MACE-MPA-0 (machine-learned potential) predicts that Nb2MoAu (Fm-3m, no. 225) has an atomic volume of 17.4 Å^3/atom. DFT-PBEsol gives zinc tin diphosphide (P-4m2, no. 115) an atomic volume of 22.3 Å^3/atom. HISS predicts that BaCaCu2P2 (P-3m1) has an atomic volume of 20.8 Å^3/atom. PET-MAD-S 1.6 (machine-learned potential) predicts that TiHg (P4/nmm, no. 129) has an atomic volume of 18.9 Å^3/atom. In the lab, TiHg (P4/mmm) shows a volume of 18.29 Å³/atom (diffraction). DFT (LDA) gives Mg4ZnCdS6 (C2/m, no. 12) (at 5 GPa) an atomic volume of 16.4 Å^3/atom. MACE-MPA-0 (machine-learned potential) gives TaRuAgNi (Pmmm, no. 47) an atomic volume of 14.7 Å^3/atom. DFT-PBEsol gives MoW2N3 (Cm) an atomic volume of 10.0 Å^3/atom. PBEsol+D3 gives RbAgH2I4 (I222, no. 23) an atomic volume of 31.0 Å^3/atom. r²SCAN+rVV10 gives aluminium trichloride (R-3, no. 148) an atomic volume of 21.8 Å^3/atom. Measurements on AlCl3 (C2/m) find a volume of 22.09 Å³/atom (diffraction). DFT-PBEsol predicts that barium difluoride (P6_3/mmc, no. 194) has an atomic volume of 16.4 Å^3/atom. In experiments on BaF2 (Fm-3m), the volume is 19.86 Å³/atom (diffraction). DFT (r2SCAN) gives VAg3 (Pm-3m, no. 221) an atomic volume of 17.3 Å^3/atom. DFT (r2SCAN) predicts that BeMg3Te4 (Cm) has an atomic volume of 30.8 Å^3/atom.